Simulation summary

Be$_3$Ti$_5$Ta$_2$N$_9$ (space group #160); r2SCAN meta-GGA; formation energy per atom -1.59 eV/atom
KCuZnS$_2$ (space group #119); r2SCAN+rVV10; formation energy per atom -0.91 eV/atom
LiBiO$_2$ (space group #72); r2SCANh; formation energy per atom -1.57 eV/atom
LiLuO2 (space group Pmmn), no spin; r2SCAN meta-GGA; formation energy per atom -3.15 eV/atom
CoAsTe (space group #31); GGA-PBE; formation energy per atom -0.24 eV/atom
SmOCl (space group P4/nmm); r2SCAN+rVV10; formation energy per atom -3.51 eV/atom [measured: formation enthalpy = -992 kJ/mol (298 K)]
Na$_2$MgSc$_2$S$_5$ (space group #160); r2SCAN+rVV10; formation energy per atom -1.94 eV/atom
HfP$_2$ (space group #62); r2SCAN+rVV10; formation energy per atom -1.04 eV/atom
B2 LuIr (space group Pm-3m); r2SCAN meta-GGA; formation energy per atom -1.01 eV/atom [measured: formation enthalpy = -171 kJ/mol (298 K, high temperature calorimetry)]
zeta-Fe$_2$N; r2SCAN meta-GGA; formation energy per atom 0.00 eV/atom [measured: formation enthalpy = -34.01 kJ/mol (powder, 298 K, oxide-melt solution calorimetry)]
Cs2CdBr4 (space group P21/m); r2SCAN+rVV10; formation energy per atom -1.64 eV/atom
Li$_3$Cr$_3$TiO$_8$ (space group #166); r2SCAN meta-GGA; formation energy per atom -2.57 eV/atom